alpha-silver orthovanadate was studied in r2SCAN meta-GGA, where its volume equals 14.4 Å³ per atom. Measurements on it find a volume of 14.58 Å³/atom (100 K, diffraction).
Within r2SCAN meta-GGA, a random alloy of Ga1.875Lu0.125O3 in C2/m is found to have a volume of 10.7 Å³ per atom.